* InSn [P4/nmm], 2 + 2 superlattice: r2SCAN-L density of states within about 0.4 eV of the Fermi energy 0.507 states/eV per atom
* Y4CdPdAg2 [P4/mmm], 1 + 1 superlattice: PBEsol density of states within about 0.4 eV of the Fermi energy 0.742 states/eV per atom
* B1 indium monophosphide: PBEsol density of states within about 0.4 eV of the Fermi energy 0.483 states/eV per atom, G_VRH 38.69 GPa, Young's modulus (Voigt–Reuss–Hill average) 100.8 GPa, elastic constant C11 170.8 GPa, elastic constant C12 41.98 GPa, elastic constant C44 27.16 GPa; vs expt.: InP (F-43m): shear modulus = 34.3 GPa (isotropic average of measured elastic constants); InP (zincblende, F-43m): Young's modulus = 93.8 GPa (isotropic polycrystal average)
* HfScGa4 [Pmma], 2 + 2 superlattice: PBEsol density of states within about 0.4 eV of the Fermi energy 0.323 states/eV per atom
* Gd4BiSbO4 [P4/mmm], 1 + 1 superlattice: HSE06 density of states within about 0.4 eV of the Fermi energy 0.118 states/eV per atom, spin polarization ratio near the Fermi energy -0.94 %, maximum local spin moment 6.934 μ_B
* AlGaB2N3Sb [R3m], 1 + 1 superlattice: rev-vdW-DF2 density of states within about 0.4 eV of the Fermi energy 0.101 states/eV per atom
* Pt5Pb [Cmmm]: optB86b-vdW density of states within about 0.4 eV of the Fermi energy 0.864 states/eV per atom
* Mo4AlRuN2 [P-6m2], 1 + 1 superlattice: LDA density of states within about 0.4 eV of the Fermi energy 0.689 states/eV per atom